DFT results

## Cs2PbCl2At2 (I4/mmm), at 1.5 GPa
r2SCAN results
change in volume: -8.059 %

## Cu2AuZn3 (P4/mmm)
LDA results
formation energy: -0.1 eV/atom

## Fr2NbSeICl4 (I4mm)
PBEsol results
elastic Debye temperature: 105.9 K
hole mass (harmonic mean over directions): 0.932 m_e

## LaLuO3 (P6_3/mmc)
r2SCAN+rVV10 results
remark: doubtful
hole mass (harmonic mean over directions): 2.711 m_e

## Sr5CaAg4Zn2 (C2/m), at 8 GPa
HSE06 results
density of states within about 0.4 eV of the Fermi level: 0.605 states/eV per atom

## MgCdZn5Te7 (R3m)
r2SCAN results
volume: 30 Å³/atom

## In5PN2Sb2 (C2/m)
HSE06 results
volume: 20 Å³/atom

## HfZr2N4 (Cm)
LDA results
electron effective mass: 0.68 m_e

## Sc5Y3N8 (P4mm)
DD-RSH-CAM results
calculated smallest direct gap: 1.103 eV

## BaMgAg2V2O8 (P-3), +0.75% uniaxial strain along [1-100]
PET-OMAD-S (machine-learned potential) results
volume: 13 Å³/atom

## HfPd6Zn (P4/mmm), +0.75% biaxial strain in the (001) plane
r2SCAN results
remark: without LO-TO splitting
highest zone-center phonon: 208 cm-1

## La2SnN (R-3m)
WC results
density of states within about 0.2 eV of the Fermi level: 0.408 states/eV per atom
mean Fermi velocity: 4.776 10⁵ m/s

## MoTa2VC2 (Pm)
rev-vdW-DF2 results
calculated band gap: 0.0 eV

## eta-Ti3N2 (R-3m), at 15 GPa
HSE06 results
volume: 10 Å³/atom

## Cd2SiO4 (I4/mmm), on the lattice of Sr2SiO4
r2SCAN results
mean distance to the nearest neighbour: 2.027 Å
mean distance from the Cd site to its 9 nearest neighbours: 2.588 Å

## LiNaAl2S4 (I-4)
PBEsol results
shear modulus (Hill average): 15.11 GPa
Young's modulus (Hill average): 40.37 GPa
elastic constant C11: 74.28 GPa
elastic constant C12: 29.00 GPa
elastic constant C13: 37.15 GPa

## CsRbGa2O4 (I-4)
MACE-MPA-0 (machine-learned potential) results
shear modulus (Hill average): 24.89 GPa
Young's modulus (Hill average): 65.70 GPa
elastic constant C11: 116.8 GPa
elastic constant C12: 34.30 GPa
elastic constant C13: 49.14 GPa
elastic constant C33: 64.54 GPa

## SrScSn (P4/nmm)
vdW-DF-cx results
calculated band gap: 0.0 eV

## TiAgCu (I4mm), on the lattice of ZrAgCu
PBEsol+SOC results
density of states within about 0.2 eV of the Fermi level: 0.648 states/eV per atom
largest spin moment on one atom: 0.375 μB
largest orbital moment on one atom, in size: 0.003 μB

## GeC (R-3m), -1% biaxial strain in the (0001) plane
PBEsol results
lowest optical phonon at the zone centre (negative if imaginary): 130.7 cm⁻¹
mean lattice thermal conductivity at 300 K: 152.8 W/(m K)
lattice thermal conductivity across the c axis at 300 K: 163.5 W/(m K)
lattice thermal conductivity along the c axis at 300 K: 131.5 W/(m K)
mean lattice thermal conductivity at 300 K with a single isotope of each element: 230.9 W/(m K)

## KRb3Tl2I6 (C2)
PBEsol results
bulk modulus: 13 GPa

## TiCoAl2 (P4/mmm)
r2SCAN results
formation energy: -0.4 eV/atom

## Ni5Ge (Cmmm), on the lattice of Ni5Si
r2SCAN results
density of states within about 0.2 eV of the Fermi level: 0.823 states/eV per atom
spin polarisation near the Fermi level: -54.61 %
largest spin moment on one atom: 0.461 μB

## CaTe (P63/mmc)
LDA results
calculated band gap: 1.4 eV
experimental value: CaTe (Fm-3m): optical gap 4.1 eV

## NaCd2AlS4 (I-42m), on the lattice of NaMg2AlS4
DSH results
calculated band gap: 4.0 eV

## Pd5Zn (Cmmm)
r2SCAN results
density of states within about 0.2 eV of the Fermi level: 0.994 states/eV per atom

## ScAgSn (P-6m2)
PBEsol results
density of states within about 0.2 eV of the Fermi level: 0.561 states/eV per atom
mean Fermi velocity: 4.691 10⁵ m/s
Drude plasma energy (mean over directions): 4.148 eV
Drude plasma energy (in the basal plane): 3.606 eV
Drude plasma energy (along c): 5.060 eV
resistivity times mean free path, ρλ (mean over directions): 15.06 10⁻¹⁶ Ω m²

## Bi5SbO8S (P1)
HSE06 results
calculated band gap: 2.6 eV

## TaMo3Se7Te (P3m1), at 4.5 GPa
rVV10 results
density of states within about 0.4 eV of the Fermi level: 0.257 states/eV per atom

## HfPd2Mg (P6_3/mmc)
PBEsol results
volume: 17 Å³/atom

## Ni5AlAs (P4/mmm)
PBEsol results
density of states within about 0.2 eV of the Fermi level: 0.197 states/eV per atom
shear modulus (Hill average): 89.14 GPa
Young's modulus (Hill average): 231.7 GPa
elastic constant C11: 280.1 GPa
elastic constant C12: 139.2 GPa
elastic constant C13: 155.8 GPa

## SrMgOTe (P6_3mc)
HSE06 results
electron effective mass: 0.29 m_e